DFT results

| Compound | Symmetry | System | Theory | Remark | Result | expt. |
|---|---|---|---|---|---|---|
| cubic diamond (carbon) | - | - | vdW-DF-cx | without LO-TO splitting | top zone-centre optical mode 1299 cm^-1 | highest zone-centre phonon = 1332 cm⁻¹ (diamond, single crystal, Raman) |
| rutile manganese difluoride | - | - | r²SCANh | - | heat of formation -3.03 eV per atom | formation enthalpy = -190 kcal/mol (298 K) |
| hausmannite (trimanganese tetroxide) | - | geometry: r2SCAN+U | r²SCAN0 | - | calculated lowest direct bandgap 3.85 eV | - |
| ZrCl3 (zirconium(III) chloride) | P6_3/mcm | - | PBE0 | in its own antiferromagnetic order | total magnetic moment per atom 0.00 Bohr magnetons per atom | - |
| B2 caesium bromide | - | - | BLYP | - | TO phonon frequency at Γ 43.9 cm^-1 | zone-centre TO phonon = 73 cm⁻¹ (CsCl type, infrared reflectivity oscillator fit) |
| CsCl-type ScPt | - | - | r²SCANh | - | heat of formation -1.35 eV per atom | formation enthalpy = -209.6 kJ/mol |
| alpha-tetraphosphorus trisulfide | Pnma | - | BEEF-vdW | - | atomic volume 30.3 Å3/atom | volume = 24.29 Å³/atom (diffraction) |
| rock-salt europium monosulfide | - | - | B3LYP | of the electrons alone, at long wavelengths | n 2.37; birefringence δ 0.000 | refractive index = 2.42 (cubic, at 4f-5d absorption edge) |
| La3Si2 | P4/mbm | - | HSE06+D3 | - | atomic volume 26.5 Å3/atom | - |
| CsBi4Te6 | C2/m | - | PBEsol | - | heat of formation -0.36 eV per atom | - |
| YbIn3 | Pm-3m | - | rVV10 | - | heat of formation -0.34 eV per atom | - |
| zinc-blende beryllium selenide | - | structure from r2SCAN relaxation | LAK | - | calculated band gap E_g 3.52 eV | band gap = 4.2 eV |
| NbF5 (niobium(V) fluoride) | C2/m | - | rVV10 | - | lattice constant a 9.498 Å; b lattice parameter 14.373 Å; c-axis length 4.977 Å; angle between the a and c axes 98.28 degrees | a = 9.486, b = 14.297, c = 4.989 Å (single crystal, 100 K, single-crystal XRD, on the paper's own axes) |
| FeGe2 | I4/mcm | - | HSE06+D3 | - | heat of formation -0.02 eV per atom | - |
| BaNiF4 (barium nickel tetrafluoride) | Cmc2_1 | - | r²SCAN+rVV10 | - | heat of formation -3.28 eV per atom | - |
| Fe1 Ge1 H6 O6 | P1 | - | r²SCAN+D3 | D3 may have made this false; in the model cell's axes, which needn't be the real crystal's | elastic stiffness constant C11 172 GPa; elastic stiffness constant C12 41.4 GPa; elastic stiffness constant C13 45.3 GPa; elastic stiffness constant C33 188 GPa; elastic stiffness constant C44 39.8 GPa; elastic stiffness constant C66 42.9 GPa | - |
| L12 YPd3 | Pm-3m | - | rev-vdW-DF2 | - | total magnetic moment per atom 0.00 Bohr magnetons per atom | - |
| rhombohedral elemental antimony | - | - | HSEsol | - | G_iso 33.0 GPa; isotropic Young's modulus 79.2 GPa; Poisson coefficient ν in the isotropic approximation 0.201; elastic stiffness constant C11 111 GPa; elastic stiffness constant C12 26.1 GPa; elastic stiffness constant C13 25.4 GPa | shear modulus = 19 GPa, Young's modulus = 80 GPa (293 K), Poisson's ratio = 0.33 (rhombohedral, polycrystal, derived from measured elastic moduli), C11 = 99.4 GPa (single crystal, 298 K), C12 = 34.5 GPa (single crystal, 295 K), C13 = 27.6 GPa (α-As type) |
| La2O2Te (lanthanum oxytelluride) | I4/mmm | structure from r2SCAN relaxation | G0W0 and the Bethe-Salpeter equation, for the lowest exciton, which may be dark or indirect | estimated for the indirect exciton, with the direct one at 3.68 eV | calculated optical bandgap (E_g^opt) 3.11 eV | - |
| S1 Se1 Zr1 | P3m1 | at the r2SCAN+rVV10 geometry | an optimally tuned hybrid with spin-orbit coupling | - | calculated band gap E_g 1.34 eV | S1 Se1 Zr1 (P-3m1): band gap = 1.46 eV (single crystal, n-type, approximate) |
| Rb1 Sb1 | P2_12_12_1 | - | BEEF-vdW | - | calculated band gap E_g 0.58 eV | band gap = 0.88 eV |
| L12 ZrRh3 | - | - | r2SCAN | - | K_0 230 GPa | - |
| Al5 Co2 | P6_3/mmc | - | r2SCAN | - | heat of formation -0.41 eV per atom | formation enthalpy = -70 kcal/mol (hexagonal) |
| NaVSi2O6 | C2/c | - | BLYP | - | lattice constant a 9.865 Å; b lattice parameter 8.872 Å; c-axis length 5.406 Å; angle between the a and c axes 107.19 degrees | a = 9.634, b = 8.741, c = 5.296 Å (on the paper's own axes) |